First-principles data

DFT-HSE06 gives Cu2NaTlSe2 (P-3m1, #164) (on the lattice of KNaCu2Se2) a calculated band gap of 1.0 eV.
r²SCAN0 predicts that magnesium metagermanate ilmenite (-3% uniaxial strain along [0001], other dimensions held) has a calculated band gap of 7.4 eV. As measured, unstrained MgGeO3 (Pbca) has an optical gap of 5.68 eV (polycrystal, 295 K, diffuse reflectance).
N12-SX gives wurtzite beryllium telluride (-1.2% biaxial strain in the (0001) plane) a calculated band gap of 2.9 eV. Measurements on unstrained BeTe (zinc blende, F-43m) find a band gap of 2.8 eV (300 K, indirect, optical reflection).
DFT-HSE06 predicts that Bi2TeO6 (Ccce, #68) has a calculated band gap of 2.7 eV.
B3LYP gives Hg2CdTe3 (P3m1, #156) a calculated band gap of 0.5 eV.
HSEsol predicts that Ta3W6NbMo2 (Immm) has a calculated band gap of 0.0 eV.
DFT-PBEsol gives indium(III) antimonide (Cmcm, #63) (+2.4% biaxial strain in the (010) plane) (remark: doubtful: it relaxed to a cell whose proportions differ from the given one's by over 8%) a calculated band gap of 0.0 eV. In the lab, unstrained InSb (F-43m) shows a band gap of 0.16 eV.
DFT-PBEsol predicts that PbSnMo (Ima2, #46) has a calculated band gap of 0.0 eV.
SOGGA11-X gives Bi2STeSe (P2/m, #10) a calculated band gap of 2.1 eV.
MS2 predicts that Ir2YB2C (I4/mmm, #139) has a calculated band gap of 0.0 eV.
rev-vdW-DF2 gives Pb3Sn2S2Se3 (R3m) (remark: doubtful: the gap is so narrow that the bands may be crossed or inverted) a calculated band gap of 0.1 eV.
TASK gives Ag6TeS6 (R-3m) a calculated band gap of 0.0 eV.
DFT-HSE06 gives MgCa2PAs (Cmc21, #36) a calculated band gap of 2.0 eV.
DFT-r2SCAN predicts that WRu4Al3 (Pmmm) has a calculated band gap of 0.0 eV.
HSE03 gives In7P5As2 (R3m) a calculated band gap of 0.7 eV.
DD-r²SCANH predicts that AgCuCdSiSe4 (I-4) (+3.6% uniaxial strain along [110], other dimensions held) has a calculated band gap of 1.2 eV.